Calculated properties

Experiment gives SrPbO3 (Pnma) a volume of 14.54 Å³/atom (diffraction). When orthorhombic SrPbO3 [Imma] is calculated with SevenNet-0 (machine-learned potential), the volume per atom is 15 Å3/atom.

We ran GGA-PBEsol on orthorhombic BaZrSn2O7 [Imma] and found that its volume per atom is 13 Å3/atom.

When příbramite (CuSbSe2) (biaxially strained by -1% in the (010) plane) is calculated with PET-OMAD-S (machine-learned potential), the volume per atom is 23 Å3/atom.

We ran MACE-MPA-0 (machine-learned potential) on rhombohedral CdCuO2 [R3m] and found that its volume per atom is 14 Å3/atom.

When rhombohedral ordered Ta0.4Nb0.6N [R-3m] (at 10 GPa) is calculated with GGA-PBE, the volume per atom is 10 Å3/atom.

We ran PBE+D3(BJ) on LiScS2 [P3m1] and found that its volume per atom is 20 Å3/atom.

When trigonal TiSiC2 [P3m1] is calculated with GGA-PBEsol, the volume per atom is 12 Å3/atom.

When tetragonal Fe2Mn3 [I4/mmm] is calculated with GGA-PBE (remark: not the ground state), the volume per atom is 11 Å3/atom.

In the lab, unstrained ZnBi (P63mc) shows a volume of 33.44 Å³/atom (diffraction). We ran SevenNet-l3i5 (machine-learned potential) on orthorhombic ZnBi [Pbca] (biaxially strained by -0.8% in the (001) plane) and found that its volume per atom is 28 Å3/atom.

We ran GFN1-xTB (tight binding) on trigonal ordered Si0.5Ge0.5 [P3m1] and found that its volume per atom is 23 Å3/atom.

When trigonal ordered MoS0.25Te1.75 [P3m1] (biaxially strained by -2.4% in the (0001) plane) is calculated with rev-vdW-DF2, the volume per atom is 23 Å3/atom.

We ran GGA-PBE on monoclinic Co3Bi2P2 [C2/m] and found that its volume per atom is 18 Å3/atom.

When orthorhombic Sb3O7F [Cmmm] is calculated with GGA-PBE, the volume per atom is 12 Å3/atom.

As measured, BNbO4 (I41/amd) has a volume of 8.81 Å³/atom (diffraction). We ran r²SCAN+D3(BJ) on tetragonal BNbO4 [I41/amd] and found that its volume per atom is 9 Å3/atom.

We ran PBEsol+D3 on trigonal In2Ga2SSe3 [P3m1] and found that its volume per atom is 26 Å3/atom.

When Sc4InN5 [R-3m] is calculated with PET-OMAD-S (machine-learned potential), the volume per atom is 11 Å3/atom.

Experiment gives unstrained TiO2 (I41/amd) a volume of 11.37 Å³/atom (298 K, diffraction). When anatase TiO2 (uniaxial strain ∥ [001]: +2%) is calculated with PET-OMAD-S (machine-learned potential), the volume per atom is 11 Å3/atom.

We ran PET-OMat-S (machine-learned potential) on monoclinic RuMo7 [P2/m] and found that its volume per atom is 16 Å3/atom.

We ran MACE-MPA-0 (machine-learned potential) on Ta2NbVC3 [R3m] (at 5 GPa) and found that its volume per atom is 12 Å3/atom.

When hexagonal ErSi2 [P6/mmm] (biaxially strained by -2% in the (0001) plane) is calculated with CHGNet 0.3.0 (machine-learned potential), the volume per atom is 18 Å3/atom.

Experimentally, unstrained Ag2Te (P21/c) has a volume of 22.58 Å³/atom (295 K, diffraction). When beta-Ag2Te [P21/c] (-0.8% biaxial strain in the (010) plane) is calculated with PET-OMat-S (machine-learned potential), the volume per atom is 23 Å3/atom.

We ran GGA-PBEsol on tetragonal Mg4CuS5 [I4/mmm] and found that its volume per atom is 17 Å3/atom.

When half-Heusler LiInGe [F-43m] is calculated with r²SCAN, the volume per atom is 21 Å3/atom.

When orthorhombic B4PAs2Sb [Pmm2] is calculated with PET-OMAD-S (machine-learned potential), the volume per atom is 14 Å3/atom.

We ran GGA-PBE on cubic Nb6PtAu [Pm-3] and found that its volume per atom is 18 Å3/atom.

We ran PET-OMat-S (machine-learned potential) on orthorhombic In3GaTe2Se2 [F222] (biaxially strained by +0.5% in the (100) plane) and found that its volume per atom is 31 Å3/atom.

When BaPb3 [R-3m] (-2.25% biaxial strain in the (0001) plane) is calculated with r²SCAN, the volume per atom is 33 Å3/atom.

When monoclinic TiVO4 [P2] is calculated with PET-OMat-S (machine-learned potential), the volume per atom is 20 Å3/atom.

When orthorhombic Mn2CoPdNi4 [Pmmm] is calculated with MACE-MPA-0 (machine-learned potential), the volume per atom is 12 Å3/atom.

We ran r²SCAN+rVV10 on trigonal Ge2BiGaTe5 [P3m1] (uniaxial strain ∥ [1-100]: +3%) and found that its volume per atom is 29 Å3/atom.

When monoclinic ScInAlN3 [Cm] (biaxially strained by -1.2% in the (001) plane) is calculated with PET-MAD-S 1.6+D3(BJ) (machine-learned potential), the volume per atom is 11 Å3/atom.

When Zr3Mo3Si2 [R32] (+1% biaxial strain in the (0001) plane) is calculated with GGA-PBEsol, the volume per atom is 17 Å3/atom.